Formula & Space group & Case & Functional & Volume [Å³/atom] & observed \\
\hline
Pb & Fm-3m & - & EAM (force field) & 29.6 & volume 30.32 Å³/atom (diffraction) \\
cubic Ba$_{2}$ZnWO$_{6}$ & No. 225 & under an applied pressure of 2 GPa & PET-OMat-S (machine-learned potential) & 13.8 & Ba2ZnWO6 (Fm-3m) at ambient pressure: volume 13.37 Å³/atom (diffraction) \\
cubic Cs$_{2}$GeF$_{6}$ & No. 225 & - & PET-MAD-S 1.6+D3(BJ) (machine-learned potential) & 19.7 & volume 20.18 Å³/atom (diffraction) \\
cubic Ba$_{4}$Te$_{3}$Se & No. 221 & - & PBEsol & 40.3 & - \\
Al2AsSb & P-4m2 & -0.75% biaxial strain in the (001) plane & PET-OMat-S (machine-learned potential) & 26.6 & - \\
tetragonal YGaN$_{2}$ & No. 115 & under an applied pressure of 7.5 GPa & r2SCAN & 14.0 & - \\
rhombohedral MgGeN$_{2}$ & No. 166 & - & r2SCAN & 9.4 & - \\
MgSiSe3 & R-3 & - & PET-OMAD-S (machine-learned potential) & 20.9 & - \\
tetragonal ScAu$_{2}$ & No. 139 & - & r2SCAN & 18.3 & - \\
Rh & - & - & GFN1-xTB (tight binding) & 14.2 & volume 13.75 Å³/atom (diffraction) \\
ZnSe & - & - & PBEsol & 22.3 & volume 22.55 Å³/atom (diffraction) \\
211 MAX phase V$_{2}$AlC & - & - & PET-OMAD-S (machine-learned potential) & 11.7 & - \\
orthorhombic Ba$_{2}$PdO$_{3}$ & No. 71 & - & CHGNet 0.3.0 (machine-learned potential) & 18.2 & volume 17.39 Å³/atom (diffraction) \\
hexagonal InGaO3 & P63/mmc & at 6 GPa & PET-MAD-S 1.6+D3(BJ) (machine-learned potential) & 11.1 & InGaO3 (P63/mmc) at ambient pressure: volume 11.42 Å³/atom (diffraction) \\
rutile-type RuO$_{2}$ & - & under an applied pressure of 6 GPa & optB88-vdW & 10.5 & RuO2 (P42/mnm) at ambient pressure: volume 10.46 Å³/atom (diffraction) \\
bcc Li & - & +0.8% biaxial strain parallel to (001) & LDA & 18.8 & unstrained Li (Im-3m): volume 21.05 Å³/atom (20 K, diffraction) \\
NaZnSb & P4/nmm & -2% biaxial strain in the (001) plane & PBEsol & 23.2 & unstrained NaZnSb (P4/nmm): volume 24.61 Å³/atom (diffraction) \\
HgTe & F-43m & - & LDA & 33.6 & volume 33.70 Å³/atom (diffraction) \\
AlB2-type TaB$_{2}$ & No. 191 & under uniaxial strain of -3.6% in the [11$\bar{2}$0] direction & r2SCAN & 9.0 & unstrained TaB2 (P6/mmm): volume 8.98 Å³/atom (diffraction) \\
rutile OsO$_{2}$ & - & - & PBEsol & 10.5 & volume 10.75 Å³/atom (diffraction) \\
chalcopyrite-type LiPN$_{2}$ & - & - & PET-MAD-S 1.6 (machine-learned potential) & 9.3 & volume 9.31 Å³/atom (diffraction) \\
zinc-blende BeSe & - & under uniaxial strain of +0.75% in the [111] direction & PBEsol & 17.0 & - \\
hcp Y & - & +1.5% biaxial strain parallel to (11$\bar{2}$0) & MEAM (force field) & 33.8 & unstrained Y (P63/mmc): volume 33.18 Å³/atom (diffraction) \\
hexagonal Mo$_{2}$AsN & No. 187 & - & PBEsol & 12.6 & - \\